DFT results

Ba4Hf3O10 [I4/mmm] / DFT-r2SCAN / static ε_r 31.5
Cr₂AlB₂ [Cmmm] / DFT-r2SCAN / solar-weighted absorptance of a planar surface 48 % / T_vis (daylight, 10 nm thick film) 18.6 % / localized surface plasmon resonance quality factor −ε_1/ε_2 at 555 nm 0.00 / reflectance at 555 nm 55 %
Ac5Ir2O12 [C2/m] / DFT-r2SCAN / formation energy from the elements -2.77 eV/atom
PbSnO₃ [R3̄] / HSE06+D3 / computed lowest direct bandgap 4.26 eV / volumetric mass density 7.70 g/cm³ / formation energy ΔE_cp relative to the most competing phases 29 meV/atom [measured: PbSnO3 (phase not stated): density 8.1 g/cm³; PbSnO3 (Fd-3m): band gap 2.8 eV (powder, UV-vis diffuse reflectance)]
MnFe2Ga3 [Cmmm] / DFT-r2SCAN / maximum local moment m_max 3.28 μ_B / J_s 0.00 T / Fermi-level spin polarization magnitude 0.00 % / energy of the lowest non-ferromagnetic order relative to the ferromagnetic state -103 meV per magnetic atom
MgS [F4̄3m] / DFT-HSE06 / cell volume per atom 22.7 A^3/atom [measured: MgS (Fm-3m): volume 17.61 Å³/atom (diffraction)]
BaCr₂(P₂O₇)₂(010) slab [P1̄] / r2SCAN+U / surface formation energy 0.79 J m⁻²
Hf4AlSi [I422], (111) surface / r2SCAN+rVV10 / vacuum work function 3.97 eV
HfZr₂C₂ [C2/m] / DFT-r2SCAN / cell volume per atom 15.5 A^3/atom
Na₃Cd₂Cl₇ [Cmc2₁] / AMSET without the carriers' screening of phonons (r2SCAN's bands fitted to HSE06's, with spin-orbit coupling) / AMSET-calculated hole mobility μ_h at 900 K 0.0 cm² V⁻¹ s⁻¹ / p-type PF_max (AMSET, 900 K) 0.4 μW/(cm K²) / thermoelectric power from AMSET for 10¹⁹ holes/cm³ at 900 K 610 μV K⁻¹ / peak p-type ZT at 900 K with an assumed lattice thermal conductivity 0.03 / AMSET hole mobility along the second-best axis at 900 K 0.0 cm² V⁻¹ s⁻¹ / polar optical phonon scattering rate of holes in the pure crystal at 900 K 3121.0 per ps
R-phase BiFeO₃(112̄0) slab / DFT-r2SCAN / surface formation energy 1.08 J m⁻²
ZrCuSiAs [P4/nmm] / DFT-r2SCAN / ρ_ph(300 K) along the best-conducting direction (r2SCAN, SOC-corrected where applicable) 13.48 μΩ-cm
ErIrGe2 [Immm] / r2SCAN, Reuss's bound at 300 K / bulk modulus in the Reuss approximation at room temperature from the r2SCAN meta-GGA 132.6 GPa
Zr₃Bi₂Sb [Cmcm] / r2SCAN+rVV10 / volumetric mass density 9.20 g/cm³ / formation energy ΔE_cp relative to the most competing phases -9 meV/atom / cohesive energy 4.94 eV/atom / density of states at the Fermi energy 0.56 per eV per atom
La₄Pt₃ [R3̄c] / DFT-r2SCAN / magnetic moment 0.00 Bohr magnetons per atom
ZnInAlS₄ [I4̄] / DFT-HSE06 (remark: with a line 94% as strong at 314 cm⁻¹) / strongest IR-active phonon frequency from the HSE06 hybrid functional 449 cm⁻¹
As₄Se₃ [Pnma] / HSE06+D3 / highest Γ-point phonon frequency without LO–TO splitting (HSE06) 295 cm⁻¹ / HSE06 Raman efficiency of the most intense line above 50 cm⁻¹ 20468.2 10⁻⁹ per cm and steradian / fraction of the total integrated Raman intensity in the strongest peak (HSE06) 56 % / HSE06-calculated total Raman efficiency S_tot for shifts above 50 cm⁻¹ without LO lines 36700.4 10⁻⁹ per cm and steradian / position of the strongest Raman peak (HSE06) 240 cm⁻¹
La₅AlSi₂O₁₃ [P2₁/m] / DFT-r2SCAN / bulk modulus B 129 GPa
Hf₂ZnC(010) slab [Cmcm] / DFT-r2SCAN / vacuum work function 4.73 eV
SnSe₂ [Fd3̄m] / DFT-HSE06 / computed lowest direct bandgap 1.22 eV / computed electronic band gap E_g with SOC included 1.01 eV [measured: SnSe2 (CdI2 type, P-3m1): smallest direct gap 1.97 eV (single crystal, 77 K, allowed direct transitions, optical absorption edge); SnSe2 (P-3m1): band gap 1.23 eV (piezoreflectance and absorption)]
lepidocrocite (FeO₂H) [Cmcm] / r2SCAN+U / bulk modulus B 168 GPa [measured: FeO2H (goethite, Pnma): bulk modulus 129 GPa (powder, 298 K, synchrotron XRD)]
IrTe6Cl3 [R-3c] / AMSET without the carriers' screening of phonons (r2SCAN's bands fitted to HSE06's, with spin-orbit coupling) / POP share of the total hole scattering rate at 600 K (pure crystal) 96 % / p-type power factor anisotropy at 600 K (AMSET, best-axis peak over worst-axis value at the same doping) 1.3 / AMSET best-axis power factor S²σ at optimal hole doping at 600 K 4.8 μW/(cm K²) / electrical conductivity σ computed with AMSET for 10¹⁹ cm⁻³ hole doping at 600 K 17 S/cm / hole mobility at p = 10¹⁹ cm⁻³ and 600 K (AMSET) 10 cm² V⁻¹ s⁻¹
Ti₂SiN(202̄1) slab [P6₃/mmc] / DFT-r2SCAN / surface formation energy 1.82 J m⁻²
BaBe2N2 [I4/mcm] / DFT-HSE06 / computed band gap 2.32 eV